Computed values

| formula | symmetry | case | theory | remark | result | expt. |
|---|---|---|---|---|---|---|
| BiSr2AsO6 | I4/m, No. 87 | under biaxial strain of -1.5% in the (001) plane | DFT (PBE) | - | V/N 14 Å³/atom | - |
| C11b tungsten disilicide | - | under biaxial strain of -1.6% in the (001) plane | DFT (PBE) | without LO-TO splitting | highest phonon wavenumber at q = 0 (without LO–TO splitting) 431 cm^-1 | WSi2 (I4/mmm): highest zone-centre phonon = 450 cm⁻¹ (film, Raman scattering) |
| ordered InSe0.5S0.5 | - | isolated sheet, isotropic in-plane strain of +1.5% | optB88-vdW | - | calculated VBM–CBM gap 1.3 eV | - |
| ordered Hf0.25Ti0.75Si | Pm, No. 6 | under biaxial strain of -2% in the (001) plane | optB86b-vdW | - | density of electronic states g(E) within roughly 0.2 eV on either side of the Fermi level 0.307 states/eV per atom | - |
| MnCoNi6 | Pmm2 | +2% uniaxial strain along [010], other dimensions held | MACE-MPA-0 (machine-learned potential) | - | energy difference ΔE with respect to the unstrained lattice 4.064 meV atom⁻¹; applied uniaxial stress (σ > 0 for tension) 5.612 GPa | - |
| InGaSSe | P-6m2 | - | rVV10 | doubtful: the gap is so narrow that the bands may be inverted | effective mass of electrons 0.07 m₀ | - |
| YScN2 | P4/mmm, No. 123 | - | RPBE | - | G_VRH 128.9 GPa; E_Hill 307.1 GPa; elastic stiffness constant C11 340.4 GPa; elastic stiffness constant C12 67.82 GPa; elastic stiffness constant C13 87.18 GPa | - |
| Pb2HfTiO6 | Amm2 | - | DFT (PBEsol) | - | E_form -2.5 eV atom⁻¹ | - |
| ordered AlP0.5As0.5 | Cm, No. 8 | - | HSEsol | - | calculated VBM–CBM gap 2.1 eV | - |
| Pb2Mo | P6_222, No. 180 | - | AM05 | - | E_form 0.7 eV atom⁻¹ | - |
| rutile titania | P4_2/mnm, No. 136 | under biaxial strain of +0.5% in the (001) plane | PET-MAD-S 1.6 (machine-learned potential) | - | energy difference ΔE with respect to the unstrained lattice 0.572 meV atom⁻¹; mean in-plane normal stress in the tension-positive convention 1.744 GPa | - |
| ordered Cd0.5Zn0.5S0.75Te0.25 | P3m1, No. 156 | - | DFT (PBEsol) | - | E_form -0.6 eV atom⁻¹ | - |
| Sn (tin) | Pm-3m, No. 221 | - | DFT (PBE) | - | V/N 29 Å³/atom | Sn (I41/amd): volume = 27.06 Å³/atom (298 K, diffraction) |
| BiCs3SbI9 | P3m1, No. 156 | - | PET-OMat-S (machine-learned potential) | without LO-TO splitting | highest phonon wavenumber at q = 0 (without LO–TO splitting) 150 cm^-1 | - |
| CdZnO2 | R3m | - | DFT (PBEsol) | - | E_form -1.2 eV atom⁻¹ | - |
| HfTaC2 | R-3m | - | DFT (PBEsol) | - | DOS at the Fermi level 0.283 states/eV per atom; average v_F 8.000 10⁵ m/s | - |